Calculated properties

Ta5C4N in R-3m by OFR2 → calculated energy gap 0.00 eV
monoclinic W3AgO8 in C2/m by r²SCAN → calculated energy gap 0.00 eV
trigonal ordered In0.5Ga0.5N in P-3m1 by LDA → calculated lowest direct bandgap 0.303 eV; vs lab value: In0.5Ga0.5N (alloy, wurtzite, P63mc): band gap 1.75 eV (film, 295 K, optical absorption)
monoclinic molybdenum(IV) oxybromide in C2/m, +1.2% (100) biaxial strain by LDA → density of states N(E) averaged over approximately E_F ± 0.2 eV 0.385 states/eV per atom, strain energy 5.498 meV/atom, mean biaxial stress (tension positive) 3.425 GPa
C4H10Te in P1 by rVV10 → mean atomic volume 9.8 Å³ per atom
orthorhombic manganese tetraboride in Pnnm, +3% biaxial strain in (100), no Poisson relaxation by r²SCAN → density of states N(E) averaged over approximately E_F ± 0.2 eV 0.109 states/eV per atom, DOS spin polarization near E_F 1.94 %, maximum site-projected spin moment 0.821 Bohr magnetons
cubic HfPdFeGa in F-43m by MACE-MPA-0 (machine-learned potential) (remark: not the ground state) → Voigt–Reuss–Hill shear modulus 42.05 GPa, Young's modulus (Voigt–Reuss–Hill average) 114.4 GPa, elastic modulus C11 165.0 GPa, elastic modulus C12 121.6 GPa, elastic modulus C44 65.38 GPa, Hill-averaged Poisson ratio 0.360
monoclinic Sr2CaI6 in C2/m by PET-OMat-S+D3(BJ) (machine-learned potential) → mean atomic volume 43.1 Å³ per atom
orthorhombic C6H18AlCl3N2 in Pnma, uniaxially strained by +2% along [100] by PET-OMAD-S+D3(BJ) (machine-learned potential) → mean atomic volume 9.5 Å³ per atom; vs lab value: unstrained C6H18AlCl3N2 (Pnma): volume 10.38 Å³/atom (203 K, diffraction)
tetragonal calcium dihydride in P42/mnm by PBEsol → strong optical absorption onset E_onset at 10 μm⁻¹ 3.629 eV, reflectivity at 589 nm 12.39 %, index of refraction n for 589 nm light 2.086, absorption index k at 589 nm 0.000, index of refraction n for 193 nm light 1.711, absorption index k at 193 nm 0.980
TiAl3-type Pd3In in I4/mmm by HSE12s → density of states N(E) averaged over approximately E_F ± 0.2 eV 0.256 states/eV per atom, average electron speed at the Fermi level 9.980 10⁵ m/s, Voigt–Reuss–Hill shear modulus 45.49 GPa, Young's modulus (Voigt–Reuss–Hill average) 124.1 GPa, elastic modulus C11 200.4 GPa, elastic modulus C12 109.2 GPa
Ir3P2 in P-4m2 by PBEsol → density of states N(E) averaged over approximately E_F ± 0.2 eV 0.627 states/eV per atom
In2Ga3As3Sb2 in R3m, -0.75% uniaxial strain along [0001] by r²SCAN → mean atomic volume 27.4 Å³ per atom
tetragonal CoPt3 in P4/nmm by PET-OMat-S (machine-learned potential) → elastic modulus C44 73.16 GPa, Hill-averaged Poisson ratio 0.366, polycrystalline longitudinal sound velocity 4.087 km/s, aggregate shear-wave velocity V_S 1.878 km/s, Debye temperature from elastic constants 258.3 K
orthorhombic PtIr5Al6 in Cmmm by MS0 → density of states N(E) averaged over approximately E_F ± 0.4 eV 0.247 states/eV per atom
orthorhombic ScPb in Pnma by r²SCAN → mean atomic volume 25.2 Å³ per atom
trigonal IrCo4Ni3 in P3m1 by r2SCAN+rVV10 → formation energy 0.05 eV/atom
NbMoCo6 in P4/mmm by PBEsol → density of states N(E) averaged over approximately E_F ± 0.2 eV 1.033 states/eV per atom, DOS spin polarization near E_F -14.84 %, Voigt–Reuss–Hill shear modulus 121.8 GPa, Young's modulus (Voigt–Reuss–Hill average) 315.1 GPa, elastic modulus C11 355.4 GPa, elastic modulus C12 209.9 GPa
monoclinic TlNaZn3O4 in Cm by LDA → calculated lowest direct bandgap 1.981 eV
trigonal Ru3Ir in P3m1, -3.6% (0001) biaxial strain by PBEsol → mean atomic volume 12.8 Å³ per atom
tetragonal MgY3Sn2 in P4/mmm by r²SCAN (remark: doubtful: the cell is unstable against strain in DFT) → elastic modulus C11 22.57 GPa, elastic modulus C12 91.62 GPa, elastic modulus C13 53.07 GPa, elastic modulus C33 68.91 GPa, elastic modulus C44 -13.66 GPa
rhombohedral Na4CdAs2 in R-3m by PET-OMAD-S+D3(BJ) (machine-learned potential) → elastic modulus C44 6.35 GPa, Hill-averaged Poisson ratio 0.288, polycrystalline longitudinal sound velocity 3.525 km/s, aggregate shear-wave velocity V_S 1.922 km/s, Debye temperature from elastic constants 214.6 K
rhombohedral ordered Mg0.25Hg0.75S0.5Se0.5 in R3m, +2% biaxial strain in (0001), no Poisson relaxation by r²SCAN → strain energy 7.838 meV/atom, mean biaxial stress (tension positive) 2.277 GPa
trigonal NbCo2NiSi5 in P3m1, +1.5% [1-100] uniaxial strain, lateral dimensions fixed by PET-MAD-S 1.6 (machine-learned potential) → strain energy 2.725 meV/atom, longitudinal stress in uniaxial tension (+) or compression (−) 4.202 GPa